rocksalt zirconium(III) nitride (Fm-3m) by GGA-PBEsol -> enthalpy of formation -1.96 eV atom⁻¹; vs experimental value: formation enthalpy = -365.3 kJ/mol, or -1.893 eV/atom (298 K, NIST-JANAF thermochemical tables)
TiNbSiGe (Pmmn) by GGA-PBE -> enthalpy of formation -0.42 eV atom⁻¹
Hf3Rh3SiGe2 (P-6) by DFT-LDA (remark: doubtful: it includes the strain energy of another functional's geometry) -> enthalpy of formation -0.96 eV atom⁻¹
TiVS4 (P2/m), isolated sheet, 1 ML by DFT-LDA (remark: doubtful: it includes the strain energy of another functional's geometry) -> enthalpy of formation -1.25 eV atom⁻¹
La4BiSb (I4mm) by GGA-PBE -> enthalpy of formation -0.83 eV atom⁻¹
InGa2Al2As5 (R3m) by PET-OMat-S+D3(BJ) (machine-learned potential) -> enthalpy of formation -0.29 eV atom⁻¹
CoPtGe2 (Pmn2_1) by GGA-PBE -> enthalpy of formation -0.33 eV atom⁻¹
W2MoS3Se3 (Cm), isolated sheet, 1 ML by PET-OMat-S+D3(BJ) (machine-learned potential) -> enthalpy of formation -0.69 eV atom⁻¹
WSeTe (P-3m1), sheet, 1 layer by DFT-LDA (remark: doubtful: it includes the strain energy of another functional's geometry) -> enthalpy of formation -0.28 eV atom⁻¹
Ga5AsSb4 (R3m) by PBE+D3 -> enthalpy of formation -0.19 eV atom⁻¹
Mg3Cd3Zn6Se8S4 (Cm) by PET-MAD-S 1.6 (machine-learned potential) -> enthalpy of formation -1.01 eV atom⁻¹
Al3P2As (I-4m2) by GGA-PBEsol (remark: doubtful: it includes the strain energy of another functional's geometry) -> enthalpy of formation -0.52 eV atom⁻¹
HfNb2Zr3Zn6 (Cmm2) by GGA-PBEsol -> enthalpy of formation -0.13 eV atom⁻¹
chalcopyrite CuAlS2 (I-42d) by GGA-PBE (remark: doubtful: it includes the strain energy of another functional's geometry) -> enthalpy of formation -0.81 eV atom⁻¹
Sc4In2AlGa3N10 (Cm) by GGA-PBEsol -> enthalpy of formation -0.96 eV atom⁻¹
SnSi2S2O4 (P1) by GGA-PBEsol -> enthalpy of formation -1.78 eV atom⁻¹
LiCaHSiO4 (P2_1) by r2SCAN meta-GGA (remark: doubtful: it includes the strain energy of another functional's geometry) -> enthalpy of formation -2.69 eV atom⁻¹
Ca2In (Pnma) by PET-OMAD-S (machine-learned potential) -> enthalpy of formation -0.40 eV atom⁻¹
Mg2HfTiO6 (P4/mmm) by MACE-MPA-0 (machine-learned potential) -> enthalpy of formation -2.69 eV atom⁻¹
AuGa2 (Fm-3m) by GGA-PBEsol -> enthalpy of formation -0.25 eV atom⁻¹
Hf2TiZrS8 (P2/m) by PBE+D3(BJ) -> enthalpy of formation -1.61 eV atom⁻¹
Mo2SeS3, sheet by DFT-LDA -> enthalpy of formation -0.97 eV atom⁻¹
strontium thioaluminate (SrAl2S4) (Cccm) by GGA-PBE -> enthalpy of formation -1.47 eV atom⁻¹
InAl2As2Sb (P3m1) by PBEsol+D3(BJ) (remark: doubtful: it includes the strain energy of another functional's geometry) -> enthalpy of formation -0.13 eV atom⁻¹
MgZn3O4 (Amm2) by DFT-LDA (remark: doubtful: it includes the strain energy of another functional's geometry) -> enthalpy of formation -1.99 eV atom⁻¹
aluminium antimonide (AlSb) (F-43m) by PET-OMAD-S+D3(BJ) (machine-learned potential) -> enthalpy of formation -0.03 eV atom⁻¹; vs experimental value: formation enthalpy = -50.2 kJ/mol (zincblende, 300 K)
AlIn2GaAs2P2 (Cmm2) by MS2 (remark: doubtful: it includes the strain energy of another functional's geometry) -> enthalpy of formation -0.36 eV atom⁻¹
marcasite-type ruthenium diantimonide by PET-OMAD-S (machine-learned potential) -> enthalpy of formation -0.25 eV atom⁻¹; vs experimental value: formation enthalpy = -50.4 kJ/mol (give or take 0.016, by direct synthesis calorimetry)
Al3GaAs4 (Cm) by DFT-LDA -> enthalpy of formation -0.42 eV atom⁻¹
CoNiCu2Al6 (P3m1) by DFT-LDA (remark: doubtful: it includes the strain energy of another functional's geometry) -> enthalpy of formation -0.45 eV atom⁻¹
HfNbW2O8 (Pmmm) by GGA-PBEsol -> enthalpy of formation -2.43 eV atom⁻¹
Hf2W3Ti3Si8 (Pmm2) by GGA-PBE -> enthalpy of formation -0.31 eV atom⁻¹